formula & symmetry & case & measured & theory & remark & result \\
\hline
Hg$_2$CrGe$_2$ & Imm2 & - & - & DFT-PBEsol & - & cell volume per atom 21.3 Å^3/atom \\
ZrO2 & P42/nmc & - & ZrO2 (tetragonal, P42/nmc): smallest direct gap 5.87 eV (film, nanostructure, 5 nm layers in Al2O3 nanolaminate, Al2O3 absorption subtracted, optical transmission and reflection) & GW (G₀W₀@PBE) & - & calculated lowest direct band-gap energy E$_{dir}$ 5.644 eV \\
K$_3$NaSe$_2$O$_6$ & P-3 & - & - & HSE06@PBE & - & calculated VBM–CBM gap 5.81 eV \\
Mg$_2$ZrGeO$_6$ & R3 & - & - & SevenNet-0 (machine-learned potential) & - & lowest zone-center optical phonon frequency (negative if imaginary) 156.9 1/cm \\
Y$_3$Sc$_2$InN$_6$ & Cm & - & - & SevenNet-0 (machine-learned potential) & - & bulk modulus B$_0$ 161 GPa \\
MgPdZn & Imma & - & - & SevenNet-l3i5 (machine-learned potential) & - & G$_{Hill}$ 33.07 GPa; Hill-averaged Young's modulus 89.62 GPa \\
Ta3Nb2N5 & Amm2 & +1% biaxial strain in the (001) plane, other dimensions held & - & optB88-vdW & - & calculated VBM–CBM gap 0.00 eV \\
LaZrNO$_2$ & Pmma & - & LaZrNO2 (Pnma): band gap 2.8 eV & DFT (r2SCAN) & - & calculated lowest direct band-gap energy E$_{dir}$ 1.742 eV \\
Ba2TiSnO6 & Pmm2 & -2.4% biaxial strain in the (100) plane & - & DFT-PBE & - & directionally averaged hole effective mass (harmonic mean) 1.082 m₀; ΔE vs. the undeformed cell 13.84 meV/atom; mean in-plane stress σ$_∥$ (positive = tensile) -6.698 GPa \\
zinc blende GaSb & - & - & highest zone-centre phonon 226 cm⁻¹ (by Raman scattering, on a bulk sample) & MACE-MPA-0 (machine-learned potential) & without LO-TO splitting & highest optical phonon frequency at Γ 199 1/cm \\
ordered Hf$_{0.5}$Ti$_{0.5}$Cl$_4$ & P2 & - & - & PET-MAD-S 1.6+D3(BJ) (machine-learned potential) & - & formation enthalpy -2.02 eV atom⁻¹ \\
TiOsP & P-62m & -3% biaxial strain in the (10-10) plane & - & DFT-PBEsol & - & ΔE vs. the undeformed cell 38.07 meV/atom; mean in-plane stress σ$_∥$ (positive = tensile) -15.12 GPa \\
TiBiLa$_2$O$_6$ & R3 & - & - & CHGNet 0.3.0 (machine-learned potential) & without LO-TO splitting & highest optical phonon frequency at Γ 448 1/cm \\
ReSeO6 & P6/mmm & at 3 GPa & - & DFT (LDA) & - & cell volume per atom 13.7 Å^3/atom \\
Nb$_3$Mo$_3$PtAl & Pmm2 & - & - & DFT-PBEsol & - & first-shell Mo bond distance (max.) 3.104 Å \\
LiAuO & Fddd & - & - & PBE+D3(BJ) & - & calculated lowest direct band-gap energy E$_{dir}$ 0.519 eV \\